1. Cr4Sn3Sb(PO4)8 (Cm): r²SCAN+U (remark: the magnetic order is undecided) maximum local moment m_max 3.04 μB, saturation magnetisation μ_0M_s 0.30 T, absolute DOS spin polarization at EF 100 %, E(lowest non-FM order) − E(FM) 0.0 meV per magnetic atom
2. Gd3Pd6Ga2 (Im-3m): DFT (r2SCAN) maximum local moment m_max 7.14 μB, saturation magnetisation μ_0M_s 1.23 T, absolute DOS spin polarization at EF 2 %, E(lowest non-FM order) − E(FM) 4 meV per magnetic atom
3. CoHF3 (P21/c): r²SCAN+U maximum local moment m_max 2.64 μB, saturation magnetisation μ_0M_s 0.00 T, E(lowest non-FM order) − E(FM) -5 meV per magnetic atom
4. Bi8Ge7NbTe20 (Cm): r²SCAN+rVV10 (remark: the magnetic order is undecided) maximum local moment m_max 1.87 μB, saturation magnetisation μ_0M_s 0.03 T, E(lowest non-FM order) − E(FM) 1 meV per magnetic atom
5. cubic strontium molybdenum trioxide (Pm-3m): DFT (r2SCAN) maximum local moment m_max 0.77 μB, saturation magnetisation μ_0M_s 0.00 T, absolute DOS spin polarization at EF 0.00 %, E(lowest non-FM order) − E(FM) -98.1 meV per magnetic atom
6. monoclinic Ge2V2O7 (C2/c): r²SCAN+U maximum local moment m_max 1.45 μB, saturation magnetisation μ_0M_s 0.00 T, E(lowest non-FM order) − E(FM) -3 meV per magnetic atom
7. hexagonal VCoOs (P63/mmc): DFT (r2SCAN) maximum local moment m_max 0.67 μB, saturation magnetisation μ_0M_s 0.00 T, absolute DOS spin polarization at EF 0.00 %, E(lowest non-FM order) − E(FM) -6 meV per magnetic atom
8. monoclinic Li3Cu4CoO8 (C2/m): DFT (r2SCAN) (remark: the magnetic order is undecided) maximum local moment m_max 0.68 μB, saturation magnetisation μ_0M_s 0.13 T, absolute DOS spin polarization at EF 63 %, E(lowest non-FM order) − E(FM) 0.0 meV per magnetic atom
9. orthorhombic MnRhGe (Pnma): DFT (r2SCAN) maximum local moment m_max 3.90 μB, saturation magnetisation μ_0M_s 1.02 T, absolute DOS spin polarization at EF 3 %, E(lowest non-FM order) − E(FM) 26 meV per magnetic atom
10. 4Ha-tantalum(IV) selenide: r²SCAN+rVV10 (remark: the magnetic order is undecided) maximum local moment m_max 0.40 μB, absolute DOS spin polarization at EF 38 %
11. tetragonal LaCo2As2 (I4/mmm): DFT-PBEsol maximum local moment m_max 0.78 μB, saturation magnetisation μ_0M_s 0.23 T, absolute DOS spin polarization at EF 3 %, E(lowest non-FM order) − E(FM) 7 meV per magnetic atom; vs expt.: net moment = 0.176 μB/atom (with 1.98 Co atoms per formula unit, at 10 K, from the magnetisation in a field, on a polycrystal)
12. orthorhombic TcAl2 (Immm): DFT (r2SCAN) maximum local moment m_max 0.45 μB, saturation magnetisation μ_0M_s 0.19 T, absolute DOS spin polarization at EF 31 %, E(lowest non-FM order) − E(FM) 10 meV per magnetic atom
13. Sc2Fe (I4/mmm): DFT (r2SCAN) (remark: the magnetic order is undecided) maximum local moment m_max 0.37 μB, saturation magnetisation μ_0M_s 0.00 T, absolute DOS spin polarization at EF 0.00 %, E(lowest non-FM order) − E(FM) -3 meV per magnetic atom
14. monoclinic Mn(BF4)F (C2/c): r²SCAN+U maximum local moment m_max 4.12 μB, saturation magnetisation μ_0M_s 0.00 T, E(lowest non-FM order) − E(FM) -10 meV per magnetic atom
15. monoclinic Gd4Si3S12 (P21/c): DFT (r2SCAN) (remark: the magnetic order is undecided) maximum local moment m_max 6.99 μB, saturation magnetisation μ_0M_s 0.37 T, E(lowest non-FM order) − E(FM) 0.0 meV per magnetic atom
16. triclinic Mg3PdAl4(HPO4)4(PO4)4·8H2O (P1): DFT (r2SCAN) (remark: the magnetic order is undecided) maximum local moment m_max 1.40 μB, saturation magnetisation μ_0M_s 0.03 T, E(lowest non-FM order) − E(FM) 0.0 meV per magnetic atom